Crystal	Symmetry	Case	Theory	Remark	Result	observed
Na4Fe3O6	C2/m, No. 12	-	PBE+U	-	formation energy -1.59 eV per atom	-
Hf5Co4Ni	P4/mmm, No. 123	-	r²SCAN+rVV10	-	density of states within about 0.2 eV of the Fermi level 0.619 states/eV per atom; spin polarisation near the Fermi level 13.72 %; largest spin moment on one atom 1.327 μB	-
SnSiO4	P-6m2	-	LDA	without LO-TO splitting	highest zone-center phonon frequency 1198 cm⁻¹	-
In6Ga2Te7S	Amm2	-	r2SCAN	doubtful: the gap is so narrow that the bands may be inverted	hole mass (harmonic mean over directions) 0.357 m_e	-
hafnium silicate	C222_1, No. 20	lattice fixed to that of GeSiO4	PBEsol	-	mean distance to the nearest neighbour 1.681 Å; mean distance from the Hf site to its 4 nearest neighbours 1.936 Å	-
IrHf2NbO8	Cmm2, No. 35	-	r2SCAN	-	volume 11.9 Å³ per atom	-
GeSb2Se4	I-4m2, No. 119	-	r2SCAN	-	lattice constant a 5.694 Å; lattice constant c 11.26 Å; density 5.752 g/cm³; mean distance to the nearest neighbour 2.817 Å; shortest distance from Se to its first shell of neighbours 2.786 Å; longest distance from Se to its first shell of neighbours 2.847 Å	-
Co4MgGe	P-6m2, No. 187	5 GPa	PBE	-	lattice constant a 4.093 Å; lattice constant c 4.856 Å; density 7.840 g/cm³; mean distance to the nearest neighbour 2.378 Å; shortest distance from Ge to its first shell of neighbours 2.363 Å; longest distance from Ge to its first shell of neighbours 2.652 Å	-
PbSn4Se5	I4/mmm, No. 139	-	PBE	-	bulk modulus 48 GPa	-
TaGa3	I4/mmm, No. 139	under biaxial strain of +2% in the (001) plane	PBEsol	-	calculated band gap 0.00 eV	-
LaPt3B	P6/mmm, No. 191	+1.6% biaxial strain parallel to (0001), zero out-of-plane strain	LDA+SOC	-	calculated band gap 0.00 eV	-
Pb2HfTiO6	Imm2, No. 44	-	MS2	-	calculated smallest direct gap 2.847 eV	-
CuAu-ordered copper indium diselenide	-	-	PBEsol	-	volume 24.1 Å³ per atom	CuInSe2 (I-42d): volume = 24.29 Å³/atom (diffraction)
B2 RuAl	Pm-3m	-	PET-MAD-S 1.6 (machine-learned potential)	-	longitudinal speed of sound in a polycrystal 6.546 km/s; transverse speed of sound in a polycrystal 3.666 km/s; elastic Debye temperature 513.5 K	-
CaCd2	I4/mmm	-	LDA	-	formation energy -0.31 eV per atom	-
Al4PAs3	Pmm2, No. 25	-	HSE06@PBE	-	calculated smallest direct gap 2.084 eV	-
Pt2GeSi	P21/m	+1% biaxial strain in the (001) plane, other dimensions held	r2SCAN	-	calculated band gap 0.00 eV	-
SnSi3CGe3	Pmm2, No. 25	-3.6% biaxial strain parallel to (001), zero out-of-plane strain	PBEsol	-	density of states within about 0.2 eV of the Fermi level 0.208 states/eV per atom; energy relative to the unstrained cell 32.45 meV/atom; mean in-plane stress, positive in tension -8.051 GPa	-
PdNi3Si2	P-3m1, No. 164	1.5 GPa	PBEsol	-	volume 11.4 Å³ per atom	-
CsTiTeSe	Pmm2, No. 25	-	LDA	-	density 4.289 g/cm³; mean distance to the nearest neighbour 2.716 Å; lattice constant a 4.147 Å; lattice constant b 4.426 Å; lattice constant c 8.170 Å; mean distance from the Te site to its 2 nearest neighbours 2.635 Å	-
GeSi4C4Sn	P3m1	-	AM05	doubtful: it includes the strain energy of another functional's geometry	formation energy 0.28 eV per atom	-
Ca2HfMnBi4	P-4m2, No. 115	-	PBE	-	net magnetic moment 0.36 μB per atom	-
Pb2SnTiO6	P4/mmm, No. 123	-	LDA	-	formation energy -2.14 eV per atom	-
Ce2RuAlO6	P4/mmm	-	PBEsol	-	volume 11.1 Å³ per atom	-
Ge3Si3N8	P-6	-	PBEsol	-	lattice constant a 7.835 Å; lattice constant c 2.995 Å; density 4.320 g/cm³; mean distance to the nearest neighbour 1.766 Å; shortest distance from Si to its first shell of neighbours 1.736 Å; longest distance from Si to its first shell of neighbours 1.756 Å	-
SnSi9	I-4m2	-1% uniaxial strain along [001]	PBEsol	-	volume 21.2 Å³ per atom	-
SrBi2O6	P-31m, No. 162	+3% uniaxial strain parallel to [0001]	PBEsol	-	static dielectric constant 11.8	-
SnPN3	Amm2, No. 38	-	PET-OMat-S (machine-learned potential)	without LO-TO splitting	highest zone-center phonon frequency 1057 cm⁻¹	-
GaAl2Sb2As	Imm2	-	HSE06@PBE	-	calculated band gap 1.15 eV	-
TiVC2	Imma, No. 74	-	GFN1-xTB (tight binding)	-	bulk modulus 247 GPa	-
Sn3SiO8	Pmmm	-1% biaxial strain in the (010) plane	HSEsol	-	calculated band gap 2.69 eV	-
wurtzite gallium antimonide	P6_3mc, No. 186	-	PET-OMat-S (machine-learned potential)	-	shear modulus (Hill average) 27.37 GPa; Young's modulus (Hill average) 67.88 GPa; elastic constant C11 82.78 GPa; elastic constant C12 28.74 GPa; elastic constant C13 18.93 GPa; elastic constant C33 92.97 GPa	GaSb (F-43m): shear modulus = 34.2 GPa (isotropic average of measured elastic constants); GaSb (cubic, F-43m): Young's modulus = 76 GPa (298 K)